Calculated properties

MgIn2Se2Te2 [C2] (biaxially strained by -1.2% in the (001) plane) was studied in HSE06 hybrid DFT, where its volume equals 32.1 Å³ per atom.
C2H12Ga2N2 [P2_1/c] (at a pressure of 1.5 GPa) was studied in r2SCAN+D4, where its volume equals 8.5 Å³ per atom.
Zr2TiGa3 [P4/mmm] was studied in r2SCAN meta-GGA, where its volume equals 17.8 Å³ per atom.
Within r2SCAN meta-GGA, Ni2AuCuSn4 [P-3m1] is found to have a volume of 18.6 Å³ per atom.
Within PET-OMat-S (machine-learned potential), GaAl4N2As3 [I-4m2] (at a pressure of 3 GPa) is found to have a volume of 16.8 Å³ per atom.
MoP2 [C2/m] (+1.2% uniaxial strain along [001]) was studied in DFT-LDA, where its volume equals 14.2 Å³ per atom.
PtNiAl2 [P4/mmm] (P4/mmm order with 33% unlike pairs) was studied in DFT (PBEsol), where its volume equals 13.0 Å³ per atom.
Within mBEEF, ordered AlP0.5As0.5 [R3m] (biaxially strained by -1.6% in the (10-10) plane) is found to have a volume of 21.1 Å³ per atom.
Within MACE-MPA-0 (machine-learned potential), Cd4HfSiO8 [P2/m] is found to have a volume of 12.5 Å³ per atom.
Within MACE-MPA-0 (machine-learned potential), Ca2TaSnO6 [R3] is found to have a volume of 14.2 Å³ per atom.
NbMoC2 [P-6m2] was studied in MACE-MPA-0 (machine-learned potential), where its volume equals 11.0 Å³ per atom.
Within HISS, GaAl3N3Sb [Cm] is found to have a volume of 15.6 Å³ per atom.
Within DFT (PBEsol), Hf2Si3N5 [I4/mmm] is found to have a volume of 10.2 Å³ per atom.
Within r2SCAN+D3(BJ), InGaCuO4 [R3m] is found to have a volume of 11.4 Å³ per atom.
SrCaN4 [C2] was studied in r2SCAN meta-GGA, where its volume equals 14.0 Å³ per atom.
Within r2SCAN meta-GGA, InTa3Bi5 [P6/mmm] (biaxially strained by -1% in the (10-10) plane) is found to have a volume of 28.9 Å³ per atom.
Within DFT (PBEsol), Fe2Pt3Ni3 [Cm] is found to have a volume of 12.7 Å³ per atom.
Within PET-OMAD-S (machine-learned potential), BaSrPt2Si2 [P-6m2] is found to have a volume of 23.7 Å³ per atom.
Within AM05, Ba2Cd4InSi3 [P-4m2] is found to have a volume of 24.4 Å³ per atom.
LaV2B2 [I4/mmm] was studied in DFT-LDA, where its volume equals 14.5 Å³ per atom.
Li2HgBr4 [I-4] was studied in PET-OMAD-S (machine-learned potential), where its volume equals 28.4 Å³ per atom.
HfS3 [Cmcm] (+2% biaxial strain in the (010) plane) was studied in r2SCAN+D3(BJ), where its volume equals 21.3 Å³ per atom.
Within DFT (PBEsol), L12 lanthanum tristannide [Pm-3m] is found to have a volume of 26.5 Å³ per atom. As measured, LaSn3 (Pm-3m) has a volume of 27.34 Å³/atom (diffraction).
HfTiNbSn [P4mm] was studied in HSE06 hybrid DFT, where its volume equals 19.5 Å³ per atom.